DFT results

KLiBeTe2 (space group No. 156)
functional: PET-OMAD-S+D3(BJ) (machine-learned potential)
shear modulus (Hill average): 18.49 GPa
Young's modulus (Hill average): 46.80 GPa
elastic constant C11: 60.22 GPa
elastic constant C12: 25.89 GPa
elastic constant C13: 17.15 GPa
elastic constant C33: 59.29 GPa

NbNi5 (space group F-43m), at 6 GPa
functional: optB86b-vdW
volume: 11.4 Å³/atom

SrMgAu2 (space group P4/mmm)
functional: DFT-LDA
volume: 21.0 Å³/atom

CdHg2S3 (space group Cc)
functional: GGA-PBEsol
remark: without LO-TO splitting
highest zone-center phonon frequency: 290 cm-1

ruthenium, +2% uniaxial strain along [1-100]
functional: HSE06 hybrid DFT
density of states within about 0.2 eV of the Fermi level: 0.635 states/eV per atom
mean Fermi velocity: 8.077 10⁵ m/s
energy relative to the unstrained cell: 9.746 meV/atom
uniaxial stress, positive in tension: 11.38 GPa

MgSbO2F (space group No. 11), +2% uniaxial strain along [001]
functional: HSE06 hybrid DFT
computed smallest direct gap: 4.839 eV

Rb2MnI4 (space group No. 139), -0.75% biaxial strain in the (001) plane
functional: r2SCAN meta-GGA
volume: 43.0 Å³/atom

WAl (space group No. 123)
functional: r2SCAN meta-GGA
density: 11.47 g/cm³
mean distance to the nearest neighbour: 2.702 Å
lattice constant a: 2.702 Å
lattice constant c: 4.181 Å
mean distance from the W site to its 12 nearest neighbours: 2.789 Å

Si7C (space group I-42m), at 2.5 GPa
functional: GGA-PBEsol
remark: without LO-TO splitting
highest zone-center phonon frequency: 720 cm-1

ordered AlP0.4As0.6 (space group No. 44)
functional: r2SCAN meta-GGA
remark: without LO-TO splitting
highest zone-center phonon frequency: 437 cm-1

NaMgIrH6 (space group No. 216)
functional: MACE-MPA-0 (machine-learned potential)
longitudinal speed of sound in a polycrystal: 4.679 km/s
transverse speed of sound in a polycrystal: 2.667 km/s
elastic Debye temperature: 423.4 K

LiAgRuH6 (space group No. 187), on the lattice of LiInRuH6
functional: HSEsol+SOC
computed band gap: 0.00 eV

Ca2CdSeO6 (space group No. 146), on the lattice of Ca2CdTeO6
functional: GGA-PBEsol
computed band gap: 1.18 eV

CaPbHf2O6 (space group No. 44)
functional: SG4
hole mass (harmonic mean over directions): 1.669 m_e

MoCuAl (space group No. 107)
functional: MS1
density of states within about 0.2 eV of the Fermi level: 0.464 states/eV per atom
mean Fermi velocity: 4.814 10⁵ m/s

HgSnCl6 (space group No. 148)
functional: DFT-LDA
volume: 23.5 Å³/atom

ordered Hf0.5Zr0.5IrAs (space group No. 115)
functional: PET-OMat-S (machine-learned potential)
shear modulus (Hill average): 58.47 GPa
Young's modulus (Hill average): 157.2 GPa
elastic constant C11: 251.9 GPa
elastic constant C12: 115.2 GPa
elastic constant C13: 138.1 GPa
elastic constant C33: 228.2 GPa

RbLaS2 (space group No. 164)
functional: LDA+SOC
computed band gap: 2.52 eV
lab value: RbLaS2 (R-3m): band gap 3.84 eV (doped, band edge in photoluminescence excitation)

RbTlGeCl5Br (space group No. 44)
functional: r2SCAN meta-GGA
lattice constant a: 7.036 Å
lattice constant b: 7.099 Å
lattice constant c: 10.03 Å
density: 4.109 g/cm³
mean distance to the nearest neighbour: 2.599 Å

In3P2As (space group No. 21)
functional: r2SCAN meta-GGA
mean electron effective mass: 0.05 m_e

ordered Mg0.75Cd0.25O (space group No. 187)
functional: r2SCAN meta-GGA
volume: 12.4 Å³/atom

magnesium germanium nitride (space group No. 122), -3.6% biaxial strain in the (110) plane
functional: PBEsol on HSE06 bands + spin-orbit coupling
electron mobility at 300 K (mean over directions): 559.1 cm²/(V s)
electron mobility at 300 K (in the strained plane, on average): 510.8 cm²/(V s)
electron mobility at 300 K (normal to the strained plane): 655.7 cm²/(V s)
hole mobility at 300 K (normal to the strained plane): 45.28 cm²/(V s)

MnPt8 (space group No. 139), +2.25% shear strain between [100] and [001]
functional: r2SCAN meta-GGA
net magnetic moment: 0.59 μB/atom

Fr2LuAgI3Br3 (space group No. 42)
functional: OFR2
mean electron effective mass: 0.26 m_e

AlCl2I (space group C2/m)
functional: r2SCAN+D3(BJ)
density: 2.736 g/cm³
mean distance to the nearest neighbour: 2.226 Å
lattice constant a: 11.92 Å
lattice constant b: 7.479 Å
lattice constant c: 7.440 Å
β of the conventional cell: 124.6 °

Hg2SiSeS3 (space group No. 1)
functional: r2SCAN+D4
computed band gap: 1.42 eV

RhNi3Zn4 (space group No. 123)
functional: HSE06 hybrid DFT
lowest optical phonon at the zone centre (negative if imaginary): 85.05 cm⁻¹

Cu2FeBr4 (space group No. 121)
functional: MACE-MPA-0 (machine-learned potential)
shear modulus (Hill average): 9.16 GPa
Young's modulus (Hill average): 23.22 GPa
highest zone-centre vibration of the computed cell: 205.1 cm⁻¹
Poisson's ratio (Hill average): 0.268
longitudinal speed of sound in a polycrystal: 2.550 km/s
transverse speed of sound in a polycrystal: 1.436 km/s

ScTaAg8 (space group No. 83)
functional: WC
volume: 17.0 Å³/atom

MgLaPd2Ge (space group No. 119)
functional: GGA-PBEsol
remark: without LO-TO splitting
highest zone-center phonon frequency: 278 cm-1

VClBr3 (space group No. 31), at 4 GPa
functional: rVV10
lowest optical phonon at the zone centre (negative if imaginary): 43.84 cm⁻¹

CsTlHfF6 (space group No. 149)
functional: DFT-LDA
formation energy: -3.30 eV/atom